CsH₂PO₄ (P2₁, no. 4), (001) biaxial strain, ε = -2.4% by PBEsol (remark: without LO-TO splitting) -> top zone-centre optical mode 2142 cm⁻¹; vs observed: unstrained CsH2PO4 (P21): highest zone-centre phonon 2680 cm⁻¹ (80 K, Raman)
Sc₂LaAlO₆ (R3, no. 146) by PBE (remark: without LO-TO splitting) -> top zone-centre optical mode 659 cm⁻¹
WRuN₂ (Cc, no. 9) by PET-OMat-S (machine-learned potential) (remark: without LO-TO splitting) -> top zone-centre optical mode 744 cm⁻¹
ordered Ga₀.₂₅Al₀.₇₅N (P-43m, no. 215) by SevenNet-l3i5 (machine-learned potential) (remark: without LO-TO splitting) -> top zone-centre optical mode 713 cm⁻¹
SnHgSeTe (Pmm2, no. 25) by PBEsol (remark: without LO-TO splitting) -> top zone-centre optical mode 122 cm⁻¹
ZrMoN₂ (P-6m2, no. 187) by PET-OMAD-S (machine-learned potential) (remark: without LO-TO splitting) -> top zone-centre optical mode 592 cm⁻¹
ordered Si₀.₃₇₅Ge₀.₆₂₅ (P-43m, no. 215) by r2SCAN (remark: without LO-TO splitting) -> top zone-centre optical mode 409 cm⁻¹
Ga₄N₃P (Amm2, no. 38) by PBEsol (remark: without LO-TO splitting) -> top zone-centre optical mode 588 cm⁻¹
wurtzite SnC (P6₃mc, no. 186) by r2SCAN (remark: without LO-TO splitting) -> top zone-centre optical mode 646 cm⁻¹
anatase TiO₂ (I4₁/amd, no. 141), +0.5% uniaxial deformation along [110] by PBE (remark: without LO-TO splitting) -> top zone-centre optical mode 601 cm⁻¹; vs observed: unstrained TiO2 (anatase, I41/amd): highest zone-centre phonon 639 cm⁻¹ (powder, Raman)
GeZrN₂ (P-6m2, no. 187) by PW91 (remark: without LO-TO splitting) -> top zone-centre optical mode 556 cm⁻¹
SbNbO₄ (Cmmm, no. 65), pressure: 8 GPa by r2SCAN (remark: without LO-TO splitting) -> top zone-centre optical mode 679 cm⁻¹
In2SeS (R3m), -0.75% uniaxial strain along [0001] by LDA (remark: without LO-TO splitting) -> top zone-centre optical mode 270 cm⁻¹
SrAg₂ZrSn₂ (R3m, no. 160) by AM05 (remark: without LO-TO splitting) -> top zone-centre optical mode 189 cm⁻¹
ZrSiC₂ (R3m, no. 160), (0001) biaxial strain, ε = +2.4% by PBEsol (remark: without LO-TO splitting) -> top zone-centre optical mode 753 cm⁻¹
rock-salt SnTe (Fm-3m) by PBEsol (remark: without LO-TO splitting) -> top zone-centre optical mode 35 cm⁻¹; vs observed: zone-centre TO phonon 3.2 meV (rock salt, 4 K)
HfZrGe2O8 (I-4) by SevenNet-0+D3(BJ) (machine-learned potential) (remark: without LO-TO splitting) -> top zone-centre optical mode 740 cm⁻¹
Y₃GeN₃O₂ (Fmm2, no. 42) by MACE-MPA-0 (machine-learned potential) (remark: without LO-TO splitting) -> top zone-centre optical mode 807 cm⁻¹
ZnSiN₂ (R3m, no. 160), (0001) biaxial strain, ε = -2.4% by LDA (remark: without LO-TO splitting) -> top zone-centre optical mode 1046 cm⁻¹
CdHgSeTe (P3m1, no. 156) by PBE (remark: without LO-TO splitting) -> top zone-centre optical mode 149 cm⁻¹
In₂O (Pn-3m, no. 224), pressure: 2 GPa by r2SCAN (remark: without LO-TO splitting) -> top zone-centre optical mode 358 cm⁻¹
Pt₂AgZn (P4/mmm, no. 123) by PBE (remark: without LO-TO splitting) -> top zone-centre optical mode 206 cm⁻¹
KAsF6 (R-3) by PBEsol (remark: without LO-TO splitting) -> top zone-centre optical mode 664 cm⁻¹; vs observed: highest zone-centre phonon 703 cm⁻¹ (powder, infrared absorption)
Cd₂PI (P3m1, no. 156), -2.4% biaxial strain parallel to (0001), zero out-of-plane strain by rev-vdW-DF2 (remark: without LO-TO splitting) -> top zone-centre optical mode 300 cm⁻¹
ordered GaTe₀.₅Se₀.₅, 2D sheet, ε_biax = +3% in plane by revPBE (remark: without LO-TO splitting) -> top zone-centre optical mode 263 cm⁻¹
ordered Ga₀.₅Al₀.₅Ru (Fm-3m, no. 225) by r2SCAN (remark: without LO-TO splitting) -> top zone-centre optical mode 322 cm⁻¹
L12 NbRu₃ (Pm-3m, no. 221), pressure: 10 GPa by MACE-MPA-0 (machine-learned potential) (remark: without LO-TO splitting) -> top zone-centre optical mode 187 cm⁻¹
zinc-blende GaSb (F-43m, no. 216), +3% uniaxial deformation along [111] by rev-vdW-DF2 (remark: without LO-TO splitting) -> top zone-centre optical mode 200 cm⁻¹; vs observed: unstrained GaSb (zinc blende, F-43m): highest zone-centre phonon 225.6 cm⁻¹ (Raman scattering)
SrMgF₄ (R-3m, no. 166) by PBEsol (remark: without LO-TO splitting) -> top zone-centre optical mode 389 cm⁻¹
TiV (Pm-3m, no. 221) by PET-MAD-S 1.6 (machine-learned potential) (remark: without LO-TO splitting) -> top zone-centre optical mode 259 cm⁻¹
tetragonal MgF₂, (001) biaxial strain, ε = -2.4% by PBEsol (remark: without LO-TO splitting) -> top zone-centre optical mode 532 cm⁻¹; vs observed: unstrained MgF2 (rutile, P42/mnm): highest zone-centre phonon 511.2 cm⁻¹ (single crystal, 300 K, Raman spectroscopy)
CuPt-ordered GaAlAs2 (R3m) by r2SCAN (remark: without LO-TO splitting) -> top zone-centre optical mode 364 cm⁻¹